Simulation summary

At the DFT (PBE) level, wurtzite indium(III) antimonide (biaxially strained by -0.8% in the (0001) plane) shows an average volume per atom of 36 Å³/atom. Experimentally, unstrained InSb (F-43m) has a volume of 33.85 Å³/atom (diffraction).
According to PET-OMAD-S (machine-learned potential), B2 nickel monoaluminide (uniaxial strain ε = -2% along [111]) has an average volume per atom of 12 Å³/atom. Experimentally, unstrained NiAl (Pm-3m) has a volume of 11.96 Å³/atom (diffraction).
According to CHGNet 0.3.0+D3(BJ) (machine-learned potential), matlockite-type bismuth oxide bromide has an average volume per atom of 21 Å³/atom. Experimentally, it has a volume of 20.64 Å³/atom (diffraction).
According to DFT (PBE), Ag2InGaS4 [I-4, no. 82] (at p = 2 GPa) has an average volume per atom of 23 Å³/atom.
At the DFT (PBEsol) level, tungsten disulphide (WS2) [P4_2/mnm, no. 136] shows an average volume per atom of 18 Å³/atom. As measured, WS2 (R3m) has a volume of 17.74 Å³/atom (diffraction).
According to PET-OMat-S (machine-learned potential), titanium(II) sulfide (TiS) [P4/nmm, no. 129] (remark: doubtful: it relaxed to a cell whose proportions differ from the given one's by over 8%) has an average volume per atom of 16 Å³/atom. Measurements on TiS (R-3m) find a volume of 14.86 Å³/atom (diffraction).
At the DFT (PBEsol) level, HfZr3CN3 [R3m] shows an average volume per atom of 12 Å³/atom.
At the DFT (PBEsol) level, Pb3ZrPtS7 [I4mm] shows an average volume per atom of 23 Å³/atom.